Simulation summary

Compound & Space group & System & experiment & Theory & Remark & Volume per atom [Å^3/atom] \\
\hline
HfTiSi$_{2}$O$_{8}$ & I$\bar{4}$ & - & - & SevenNet-0 (machine-learned potential) & - & 9.5 \\
NbWVSi$_{6}$ & I4mm & - & - & DFT (PBE) & - & 13.8 \\
MoSSe & P-6m2 & +0.75% biaxial strain in the (0001) plane & - & DFT-LDA & - & 18.4 \\
TaWCo$_{6}$ & P4/mmm & under uniaxial strain of -3.6% in the [110] direction & - & EAM (force field) & - & 12.2 \\
AgInSn$_{2}$ & P$\bar{6}$m2 & - & - & DFT (PBEsol) & - & 25.4 \\
TaCo$_{4}$Al & P$\bar{3}$m1 & nonmagnetic calculation & - & DFT (PBEsol) & - & 11.8 \\
BaSrW$_{2}$O$_{8}$ & I$\bar{4}$ & biaxial ε$_{∥}$ = +0.75%, (001) plane & - & DFT (PBEsol) & - & 15.6 \\
Al$_{3}$Ga$_{3}$N$_{4}$As$_{2}$ & P3m1 & biaxial ε$_{∥}$ = +2.4%, (0001) plane & - & DFT (PBEsol) & - & 14.6 \\
NbSnS$_{4}$ & P$\bar{6}$m2 & - & - & DFT-LDA & - & 19.2 \\
YGdO3 & P3m1 & - & - & PET-OMat-S+D3(BJ) (machine-learned potential) & - & 13.8 \\
Si & Ia-3 & - & volume 18.26 Å³/atom (diffraction) & LAK & - & 18.7 \\
chalcopyrite MgSiAs2 & I-42d & - & - & rVV10 & - & 24.4 \\
Au$_{3}$CuSn$_{4}$ & P$\bar{3}$m1 & - & - & PET-MAD-S 1.6 (machine-learned potential) & - & 21.8 \\
Mg$_{2}$CdZnSe$_{4}$ & P4/mmm & biaxial ε$_{∥}$ = -1.5%, (110) plane & - & DFT (PBEsol) & - & 20.0 \\
Heusler LiAg2Sn & Fm-3m & - & volume 17.90 Å³/atom (293 K, diffraction) & DFT (PBE) & - & 18.7 \\
ScAlO$_{3}$ & R$\bar{3}$ & - & ScAlO3 (Pnma): volume 9.30 Å³/atom (283 K, diffraction) & DFT-LDA & - & 9.7 \\
tetragonal WSi2 & I4/mmm & -1.5% uniaxial strain along [100] & unstrained WSi2 (I4/mmm): volume 13.48 Å³/atom (diffraction) & rSCAN & - & 13.3 \\
Ag6TeSe5 & P3m1 & -1.5% uniaxial strain along [0001] & - & PET-OMat-S (machine-learned potential) & - & 26.6 \\
WMoS$_{4}$ & P$\bar{6}$m2 & under uniaxial strain of -1% in the [11$\bar{2}$0] direction & - & PBE+D3(BJ) & - & 17.2 \\
GeBr4 & P-43m & - & GeBr4 (P21/c): volume 34.68 Å³/atom (93 K, diffraction) & r²SCAN+D3(BJ) & doubtful & 35.7 \\
InGa$_{5}$N$_{6}$ & Cm & - & - & DFT (PBEsol) & - & 12.0 \\
In$_{3}$PSb$_{2}$ & I4/mmm & - & - & DFT-LDA & - & 24.7 \\
Sn2PbSi & P-4m2 & - & - & PET-MAD-S 1.6 (machine-learned potential) & - & 32.6 \\
HfVO4 & Pc & +2% biaxial strain in the (001) plane & - & PET-OMat-S (machine-learned potential) & - & 11.2 \\
In$_{2}$Ga$_{2}$PSb$_{3}$ & Amm2 & biaxial ε$_{∥}$ = +2.4%, (001) plane & - & DFT (PBEsol) & - & 29.8 \\
TaAl$_{5}$ & R$\bar{3}$c & under uniaxial strain of +1.5% in the [0001] direction & - & PET-OMat-S (machine-learned potential) & - & 16.5 \\
Zn$_{4}$S$_{3}$Te & Cm & 8 GPa & - & DFT (PBE) & - & 20.1 \\
Mg2ZnO3 & P3m1 & -2.4% biaxial strain in the (0001) plane & - & PET-OMat-S (machine-learned potential) & - & 12.0 \\
schreibersite (Fe$_{3}$P) & - & under uniaxial strain of +1% in the [001] direction & - & DFT (PBEsol) & - & 10.7 \\
Hg$_{2}$BiCl & R3m & 1.5 GPa & - & PET-OMat-S (machine-learned potential) & - & 35.9 \\
CsMo$_{2}$O$_{6}$ & Fd$\bar{3}$m & - & - & PET-OMat-S (machine-learned potential) & - & 15.7 \\
Cd$_{3}$AsP & Cmme & - & - & PET-MAD-S 1.6 (machine-learned potential) & - & 24.7 \\